Compound, Symmetry, System, observed, Method, Result
TiTeHI, R3m, with the lattice vectors of TiSeHI, -, r²SCAN, computed band gap Eg 0.9 eV
Bi3Sb2Se, P-3m1, -, -, r²SCAN, formation enthalpy 0.0 eV atom⁻¹
Zn2HfO4, C2/m, "+1% biaxial strain in the (010) plane, other dimensions held", -, DD-RSH-CAM+SOC, computed band gap Eg 6.1 eV
YHfNbO6, P-31c, with the lattice vectors of LaHfNbO6, -, DD-RSH-CAM, computed minimum vertical band gap 6.437 eV
CaPd2AsP3, Imm2, -, -, HSE, computed band gap Eg 0.0 eV
Mg2Zn2SnGeO8, C2/m, -, -, GGA-PBEsol, one-third of the trace of the high-frequency dielectric tensor 4.029; mean long-wavelength refractive index 2.007
Cu2InGaTe2Se2, Fmm2, -, -, SevenNet-l3i5 (machine-learned potential), bulk elastic modulus 53 GPa
zinc-blende ZnS, F-43m, +1.5% shear strain between [110] and [001], "unstrained ZnS (sphalerite, F-43m): refractive index = 2.35 (at 589 nm)", HSE06+BSE, n_BSE(589 nm) 2.605
HfZnNi, I4mm, -, -, AM05, D(E) averaged from about 0.2 eV below to about 0.2 eV above EF 0.628 states/eV per atom; mean Fermi speed 2.495 10⁵ m/s
Mg2GeSe4, Fd-3m, -, "Mg2GeSe4 (orthorhombic, Pnma): band gap = 2.02 eV (single crystal)", LDA, computed band gap Eg 0.0 eV
Ag2InAlSeS3, P1, -, -, r²SCAN, volume 24 Å³ per atom
In3GaNAs3, P3m1, -, -, HSE, lowest optical phonon frequency at Γ (imaginary shown as negative) 37.66 cm-1
Na2SrPbCl6, R3, -, -, GGA-PBEsol, "C33 26.30 GPa; C44 10.27 GPa; polycrystalline Poisson's ratio ν (Hill average) 0.340; aggregate compressional wave velocity VP 3.163 km/s; speed of sound (shear waves, polycrystal) 1.559 km/s; ΘD (elastic) 171.3 K"
CuAlCl4, I-4, -, "CuAlCl4 (P-42c): optical gap = 4.3 eV (powder, diffuse reflectance edge)", HSE, computed band gap Eg 4.6 eV
CdHg3Te2Se2, C2, -, -, GGA-PBEsol, formation enthalpy -0.2 eV atom⁻¹
Ir2CuTa, Fm-3m, -, -, HSE, polycrystalline Poisson's ratio ν (Hill average) 0.339